Calculated properties

1. La2PtSe (P63/mmc), neutral Se vacancy, 32-atom cell, from the pure elements: HSE06 (remark: doubtful: it includes the strain energy of another functional's geometry) ΔEf 4.44 eV
2. YAu4Zn3 (#166), (10-10) slab, 6.4 Å thick layer: PBEsol vacuum work function 4.25 eV
3. Zr2VCo3 (#166): PBEsol E_f -0.37 eV/atom
4. Ti2Mn3Te4 (Cm): PBEsol (remark: doubtful) mass per unit volume 7.174 g/cm³, mean nearest-neighbor separation 2.680 Å, unit-cell parameter a 13.77 Å, unit cell dimension b 3.718 Å, c-axis length 9.365 Å, conventional-cell β 131.9 degrees
5. monoclinic Nb6C5, Hf incorporated on the Nb sublattice (site 1 of 2), 1 in every 18 substituted: BEEF-vdW density of states within about 0.4 eV of the Fermi energy 0.339 states/eV per atom
6. BaPdAsO5 (C2/c), Te substituting for As, 1 in 4: PBEsol computed E_gap (HOMO-LUMO) 0.000 eV
7. VCo3Ga2 (#123): PBEsol+DMFT largest paramagnetic-state d-shell local moment at long times 0.362 μB, maximum instantaneous local moment of a d shell 1.900 μB, mass enhancement m*/m 1.478
8. SrAuP (P63/mmc), (11-20) surface, 4.3 Å film: LAK conduction band minimum below the vacuum level 2.72 eV
9. HfRuPtSi2 (#119), (100) slab, 3.9 Å thick layer: r2SCAN+rVV10+SOC vacuum work function 4.68 eV
10. Ge2N2O (#36): r2SCAN unit-cell parameter a 9.330 Å, unit cell dimension b 5.775 Å, c-axis length 5.124 Å [lab value: a = 9.312, b = 5.755, c = 5.105 Å (diffraction, on the paper's own axes)]
11. ordered Zn0.5Cd0.5O2 (#14): PBEsol K0 138 GPa
12. Nb5Si3 (#193), Co incorporated on the Si sublattice, 1 in every 12 substituted: optB88-vdW (remark: doubtful: it includes the strain energy of another functional's geometry) energy of substitution 1.21 eV